Simulation summary

Sn4GeC3 (P-43m, no. 215)
functional: PET-OMAD-S (machine-learned potential)
V/N: 18.7 Å^3/atom

scandium indium nitride Sc5In2N7 (C2/m, no. 12), neutral Sc vacancy (V_Sc) (site 1 of 3), 28-atom simulation cell
functional: GGA-PBEsol
remark: doubtful
net spin magnetisation per cell: 0.031 μB
largest local spin magnetic moment μ_spin: 0.003 μB

NiCuAl intermetallic (F-43m, no. 216), (110) facet, 7.9 Å thick
functional: GGA-PBE
electronic density of states near the Fermi level (within about 0.2 eV): 0.555 states/eV per atom

titanium molybdenum silicide TiMoSi4 (F222, no. 22), (110) facet, 8.1 Å thick
functional: GGA-PBE
E_vac − EF: 4.24 eV

GeBiSb3Te7 (P3m1, no. 156), Br substitutional on Te (Br_Te) (site 5 of 7), doped with 14.3% bromine
functional: rev-vdW-DF2
a-axis lattice constant: 4.385 Å
length of lattice vector c: 23.33 Å
avg. dopant–NN distance (6 neighbors): 3.172 Å
per-atom volume change ΔV/V0: 0.947 %

titanium tantalum niobium oxide Ti2TaNbO8 (Immm, no. 71)
functional: MS2
total magnetic moment per atom: 0.13 μB per atom

tantalum tungsten nitride TaWN2 (P3m1, no. 156)
functional: PET-OMat-S (machine-learned potential)
V/N: 12.6 Å^3/atom

vanadium niobium oxide VNbO4 (Imm2, no. 44), (100) facet, 6.0 Å thick
functional: r2SCAN+rVV10
largest local spin magnetic moment μ_spin: 1.741 μB

gallium monosulfide (P-6m2, no. 187), nanosheet, 4L
functional: r2SCAN+D3(BJ)
ionization energy: 5.91 eV
measured: GaS (P63/mmc): ionisation energy = 6.5 eV (ultraviolet photoemission in ultrahigh vacuum)

CuPt-ordered InGaP2 (R3m), (11-20) surface, 4.0 Å film
functional: GGA-PBEsol
average nearest-neighbor distance ⟨dNN⟩: 2.343 Å
distance between the top and bottom atomic planes of the slab: 2.653 Å
separation of the closest pair of atoms: 2.285 Å

PtPdNi2 intermetallic (Pmmm, no. 47), (110) facet, 6.5 Å thick
functional: GGA-PBE
specific surface energy: 1.62 J m-2

InGaSb2 (P3m1), (11-20) surface, 4.5 Å film
functional: GGA-PBEsol
specific surface energy: 0.38 J m-2

Ag6GaSn intermetallic (P-6m2, no. 187)
functional: LDA
remark: doubtful: it includes the strain energy of another functional's geometry
formation enthalpy: 0.01 eV per atom

magnesium zinc oxide MgZnO2, (11-20)-oriented film, around 8 Å thick, {110} surface in the parent cubic setting, substitutional Hg on the outermost Zn sites
functional: GGA-PBE
EA: 3.19 eV

antifluorite dirubidium oxide (Fm-3m, no. 225)
functional: GGA-PBEsol
electron band mass: 0.34 m₀

Mo4Se3Te5 (Pm, no. 6), In substitutional on Mo (In_Mo) (site 4 of 4), doped with 25% indium
functional: LDA
electronic density of states near the Fermi level (within about 0.4 eV): 0.484 states/eV per atom